First-principles data

* V3Mn3Sn2 [Pm], at 2.5 GPa: DFT (PBEsol) lattice constant a 5.278 Å, lattice constant b 4.241 Å, lattice constant c 5.372 Å, density 8.368 g/cm³, mean distance to the nearest neighbour 2.412 Å, shortest distance from V to its first shell of neighbours 2.260 Å
* monoclinic nickel diiodide [C2/m], [100] axis strained uniaxially by -2.4%: rVV10 lattice constant a 6.725 Å, lattice constant b 4.017 Å, lattice constant c 6.517 Å, density 5.897 g/cm³, mean distance to the nearest neighbour 2.731 Å, shortest distance from I to its first shell of neighbours 2.731 Å; vs expt.: NiI2 (C2/m): a = 6.765, b = 3.919 Å (quoted from Kuindersma, on the paper's own axes); unstrained NiI2 (hexagonal, R-3m): density = 5.834 g/cm³